First-principles data

| formula | space group | case | method | remark | result | measured |
|---|---|---|---|---|---|---|
| AgCdZn4NiFe | Pmmm, #47 | 1 + 1 superlattice | PET-OMat-S (machine-learned potential) | - | volume 15 Å³/atom | - |
| IrCoLiSi | F-43m, #216 | 1 + 1 superlattice | LDA (VWN) | - | theoretical band gap Eg 0.0 eV | - |
| MnIr2Co | P4/mmm | - | SevenNet-0 (machine-learned potential) | - | polycrystalline shear modulus in the Voigt-Reuss-Hill approximation 70.31 GPa; Hill-averaged Young's modulus 191.5 GPa; elastic constant C11 270.6 GPa; elastic constant C12 194.7 GPa; elastic constant C13 214.5 GPa; elastic constant C33 305.5 GPa | - |
| La2ZrTiGe2 | P-4m2 | - | PBEsol+DMFT | - | highest long-lived on-site d-electron moment in the paramagnetic (PM) phase 0.463 μ_B; maximum instantaneous local moment of a d shell 1.675 μ_B; quasiparticle mass enhancement 1/Z 1.143 | - |
| RuPS | P21/c | - | HSE06 hybrid DFT | - | E_f -0.8 eV/atom | - |
| Mo2CrTiC2N2 | P3m1, #156 | 1 + 1 superlattice | PET-OMat-S (machine-learned potential) | - | ΘD (elastic) 808.5 K | - |
| Zr2InGa | Cmmm | - | r2SCAN+rVV10 | - | theoretical band gap Eg 0.0 eV | - |
| Zn2Fe8TiHf | P-4m2, #115 | 1 + 1 superlattice | v2-sregTM | doubtful: differences from other cells or methods may come from unequal k-meshes, smearings or other settings | magnetic moment per atom 1.0 μB/atom | - |
| GaAlCu2Co2Ru2 | P4mm, #99 | 1 + 1 superlattice | r2SCAN meta-GGA | - | average DOS within approximately ±0.4 eV of the Fermi level 0.786 states/eV per atom; spin polarization near the Fermi level -58.56 %; maximum local spin moment 1.442 μ_B | - |
| SnGeO4 | Cmmm, #65 | 1 + 1 superlattice | r2SCAN meta-GGA | - | polycrystalline shear modulus in the Voigt-Reuss-Hill approximation 118.9 GPa; Hill-averaged Young's modulus 304.3 GPa; isotropic Poisson ratio (VRH) 0.280; isotropic aggregate VP 7.679 km/s; S-wave velocity of the polycrystalline material 4.246 km/s; ΘD (elastic) 638.9 K | - |
| CuAgRbCsTe2 | P3m1, #156 | 1 + 1 superlattice | PET-MAD-S 1.6 (machine-learned potential) | - | volume 34 Å³/atom | - |
| InCuCoCr | P4/mmm, #123 | 2 + 2 superlattice | DFT (PBEsol) | - | theoretical band gap Eg 0.0 eV | - |
| Hf3Zr3Pt4Ni2 | Pm | 1 + 1 superlattice | HSE06 hybrid DFT | - | E_f -1.0 eV/atom | - |
| CrTi2HfC4 | Cm | - | MACE-MPA-0 (machine-learned potential) | - | volume 10 Å³/atom | - |
| C15 Cr2Ta | - | - | AM05 | - | average DOS within approximately ±0.4 eV of the Fermi level 1.071 states/eV per atom | - |
| Hf2CoSb | P21/m | - | BEEF-vdW | - | theoretical band gap Eg 0.0 eV | - |
| Al5Co6Ge | Cmmm, #65 | - | DFT (PBEsol) | - | cell parameter a 4.013 Å; b lattice parameter 12.04 Å; lattice parameter c 5.658 Å; mass per unit volume 6.817 g/cc; average nearest-neighbor distance ⟨dNN⟩ 2.438 Å; mean nearest-neighbour (NN) distance of cobalt for a coordination number of 8 2.455 Å | - |
| GaIrFeHf | F-43m, #216 | - | RPA@r2SCAN | - | E_f -0.6 eV/atom | - |
| NiIn2 | I4/mcm | - | SevenNet-0 (machine-learned potential) | - | bulk elastic modulus 81 GPa | - |
| YGa2 | Fd-3m | - | MS0 | - | volume 19 Å³/atom | YGa2 (P6/mmm): volume 21.05 Å³/atom (diffraction) |
| PbSnO2 | Pm, #6 | 3 + 3 superlattice | TASK | - | direction-averaged hole mass mh (harmonic mean) 1.443 m_e | - |
| BiPt2BaSb | P21/m, #11 | - | r2SCAN meta-GGA | - | E_f -0.8 eV/atom | - |
| LaAuAlGa2 | Imm2 | - | r2SCAN meta-GGA | - | mass per unit volume 8.126 g/cc; average nearest-neighbor distance ⟨dNN⟩ 2.683 Å; cell parameter a 4.324 Å; b lattice parameter 4.362 Å; lattice parameter c 10.88 Å; mean nearest-neighbour (NN) distance of aluminum for a coordination number of 4 2.614 Å | - |
| NbInO4 | P21212, #18 | - | BLYP | doubtful: it includes the strain energy of another functional's geometry | E_f -2.3 eV/atom | - |